Simulation summary

At the r2SCAN+D4 level, Cs2AuTlI6 (P4/mmm) shows a density of electronic states g(E) within roughly 0.2 eV on either side of the Fermi level of 0.302 states/eV per atom.
At the DFT (PBE) level, half-Heusler MnAuSb (lattice parameters set to MnPtSb values) shows a magnetization M of 1.50 μ_B/atom.
At the DFT (PBE) level, ScIn₂GaO₆ (R3) (+1% biaxial strain parallel to (0001)) shows a directional harmonic mean hole mass ⟨1/mh*⟩⁻¹ of 1.796 m_0, an elastic strain energy of 2.293 meV/atom and a mean in-plane stress σ∥ (positive = tensile) of 3.218 GPa.
At the rev-vdW-DF2 level, CuWSe₄ (P2/m) shows an average Cu-site bond length (6 nearest neighbors) of 2.579 Å.
At the DFT (PBEsol) level, BaGaGeH (P3m1) shows a calculated density of 5.704 g/cm3, an a-axis lattice constant of 4.306 Å and a cell parameter along the c axis of 5.088 Å. Measurements on it find a = 4.334, c = 5.189 Å (diffraction).
At the DFT (r2SCAN) level, Ni₈Ge₃Si₅ (Cm) shows a density of electronic states g(E) within roughly 0.4 eV on either side of the Fermi level of 0.268 states/eV per atom.
According to DFT (PBEsol), zinc-blende BeSe (F-43m) (+1% uniaxial strain along [110]) has an elastic strain energy of 0.674 meV/atom and a uniaxial stress (tension positive) of 1.332 GPa.
At the SevenNet-0 (machine-learned potential) level, Li3LaPBi (P3m1) shows an enthalpy of formation of -0.85 eV/atom.
According to rSCAN, NbRu₂Ir (Fm3̄m) has an average volume per atom of 14.9 Å^3/atom.
According to DFT (PBEsol), rock-salt BaS (Fm-3m) (+1.5% biaxial strain in the (001) plane) has a lowest zone-center optical phonon frequency (negative if imaginary) of 128.3 cm^-1 and a ⟨ε∞⟩ of 4.992. Experiment gives unstrained BaS (rock-salt, Fm-3m) an electronic permittivity of 4.64.
At the DFT (PBEsol) level, LiZnC₁₂ (P6/mmm) (remark: without LO-TO splitting) shows an ω_max(Γ) of 1412 cm^-1.
At the vdW-DF-C09 level, Ge₂V₂Te₅ (P3̄m1) (ordered P3̄m1 structure with 0% unlike-atom pairs) shows a magnetization M of 0.56 μ_B/atom.
At the Stillinger-Weber (force field) level, Cd₇S₅Se₂ (R3m) shows a G_VRH of 38.18 GPa, a Young's modulus (Voigt–Reuss–Hill average) of 94.16 GPa, a single-crystal elastic constant C11 of 112.5 GPa, a single-crystal elastic constant C12 of 33.81 GPa, a single-crystal elastic constant C13 of 30.12 GPa and a single-crystal elastic constant C33 of 116.3 GPa.
At the PBE+D3(BJ) level, CaHgBr₃ (R3c) shows a density of electronic states g(E) within roughly 0.2 eV on either side of the Fermi level of 0.467 states/eV per atom.
According to DFT (PBEsol), magnetite (Fe₃O₄) (+0.8% biaxial strain parallel to (001)) (remark: doubtful) has a density of electronic states g(E) within roughly 0.4 eV on either side of the Fermi level of 0.452 states/eV per atom.
At the MACE-MPA-0 (machine-learned potential) level, Li₃Pb (Fm3̄m) shows an average volume per atom of 19.2 Å^3/atom. Experiment gives Li3Pb (Fm-3m) a volume of 18.69 Å³/atom (diffraction).
At the WC level, B2 RuTi (Pm3̄m) shows a density of electronic states g(E) within roughly 0.2 eV on either side of the Fermi level of 0.272 states/eV per atom and an average electron speed at the Fermi level of 6.329 10⁵ m/s.
At the DFT (r2SCAN) level, Cs₂NaLaCl₆ (P4/mmm) (at a pressure of 6 GPa) (remark: doubtful) shows a directional harmonic mean hole mass ⟨1/mh*⟩⁻¹ of 3.628 m_0.
At the PET-OMat-S (machine-learned potential) level, Fe₆CoPt (P4/mmm) shows a lowest zone-center optical phonon frequency (negative if imaginary) of 118.8 cm^-1.
At the PBE+D3(BJ) level, LiCaHSnO4 (P21) (remark: doubtful: it includes the strain energy of another functional's geometry) shows an enthalpy of formation of -1.95 eV/atom.
At the DFT (PBEsol) level, Nb (Im-3m) shows a density of electronic states g(E) within roughly 0.2 eV on either side of the Fermi level of 1.503 states/eV per atom and an average electron speed at the Fermi level of 5.655 10⁵ m/s.
At the DFT (PBEsol) level, BiGaO3 (R3c) (-0.75% biaxial strain in the (0001) plane) shows a calculated E_gap of 3.03 eV.
At the DFT (PBEsol) level, L12 AuCu₃ shows an average volume per atom of 13.0 Å^3/atom. Experimentally, AuCu3 (Pm-3m) has a volume of 13.08 Å³/atom (diffraction).
According to MACE-MPA-0 (machine-learned potential), Rb4IrAuC4 (P-3m1) has a bulk modulus of 36 GPa.